According to r2SCAN+rVV10, LiI (space group P63mc) has a volume of 32 Å³/atom. As measured, LiI (Fm-3m) has a volume of 27.00 Å³/atom (diffraction). At the DFT-r2SCAN level, alpha-cristobalite SiO<sub>2</sub> (space group P4<sub>1</sub>2<sub>1</sub>2) shows a volume of 14 Å³/atom. In experiments on it, the volume is 14.36 Å³/atom (301 K, diffraction). According to DFT-PBE, NbVB (space group Fmmm) has a volume of 12 Å³/atom. According to HSEsol, Au<sub>3</sub>FrS<sub>2</sub> (space group C2) has a volume of 37 Å³/atom. At the DFT-r2SCAN level, OsP<sub>4</sub> (space group C2/c) shows a volume of 16 Å³/atom. At the DFT-r2SCAN level, In<sub>4</sub>Co<sub>2</sub>Y<sub>3</sub> (space group P-6) shows a volume of 22 Å³/atom. According to DFT-PBE, WTaZr (space group Imma) has a volume of 19 Å³/atom. According to r2SCAN+D4, NH5P2 (space group C2/c) has a volume of 12 Å³/atom. According to DFT-r2SCAN, Ga<sub>3</sub>Co<sub>16</sub>Ti<sub>8</sub>Ge<sub>4</sub>C<sub>2</sub> (space group Fmmm) has a volume of 12 Å³/atom. At the r2SCAN+rVV10 level, ordered Hg<sub>0.5</sub>Cd<sub>0.5</sub>S (space group R3m) shows a volume of 25 Å³/atom. At the r2SCAN+U level, Co3O2(BO3) (space group P2/m) shows a volume of 9 Å³/atom. Experiment gives Co3O2(BO3) (Pbam) a volume of 9.47 Å³/atom (diffraction). At the DFT-PBE level, EuAu2 (space group P6/mmm) shows a volume of 24 Å³/atom. At the r2SCAN+U level, AlNiNa<sub>2</sub>O<sub>4</sub> (space group P2/m) shows a volume of 10 Å³/atom. According to r2SCAN+rVV10, BiLi<sub>2</sub>K (space group P6<sub>3</sub>/mmc) has a volume of 30 Å³/atom. According to DFT-r2SCAN, CoIBr (space group Pna2<sub>1</sub>) has a volume of 34 Å³/atom. According to DFT-r2SCAN, Co<sub>3</sub>Ta<sub>2</sub>Si (space group P6<sub>3</sub>/mmc) has a volume of 12 Å³/atom. According to DFT-r2SCAN, cubic NiP<sub>2</sub> (space group Pa-3) has a volume of 13 Å³/atom. In experiments on NiP2 (C2/c), the volume is 14.59 Å³/atom (diffraction). At the DFT-r2SCAN level, Ga<sub>2</sub>Cu<sub>3</sub>Mn<sub>3</sub> (space group P-6m2) shows a volume of 13 Å³/atom. At the DFT-r2SCAN level, rock salt BaTe (space group Fm-3m) shows a volume of 44 Å³/atom. In the lab, BaTe (Fm-3m) shows a volume of 42.62 Å³/atom (diffraction). At the DFT-r2SCAN level, IrReNb<sub>2</sub> (space group Fm-3m) shows a volume of 16 Å³/atom. At the DFT-r2SCAN level, Be<sub>3</sub>Fe (space group I4/mmm) shows a volume of 8 Å³/atom. At the r2SCAN+rVV10 level, Cs<sub>2</sub>Si<sub>2</sub>S<sub>5</sub> (space group I-42m) shows a volume of 30 Å³/atom. At the r2SCAN+rVV10 level, ordered ThSe<sub>1.5</sub>S<sub>0.5</sub> (space group Pmn2<sub>1</sub>) shows a volume of 25 Å³/atom. At the r2SCAN+U level, Cr3O2 (space group C2/m) shows a volume of 12 Å³/atom. According to DFT-PBE, CoHfB (space group Pnma) has a volume of 12 Å³/atom. At the DFT-r2SCAN level, ZrCuRbSe<sub>3</sub> (space group Cmcm) shows a volume of 26 Å³/atom. According to DFT-r2SCAN, RbSCN (space group Cm) has a volume of 25 Å³/atom. At the r2SCAN+U level, V<sub>7</sub>O<sub>8</sub> (space group Amm2) shows a volume of 10 Å³/atom. At the r2SCAN+rVV10 level, Rb4RaU3O12 (space group Fmm2) (no spin) shows a volume of 19 Å³/atom. According to r2SCAN+U, Fe<sub>3</sub>Cu<sub>4</sub>LaO<sub>12</sub> (space group Im-3) has a volume of 10 Å³/atom. According to DFT-r2SCAN, NbFeSb (space group P63mc) has a volume of 17 Å³/atom. At the HSEsol level, Lu<sub>2</sub>O<sub>2</sub>IBr (space group P4mm) shows a volume of 21 Å³/atom.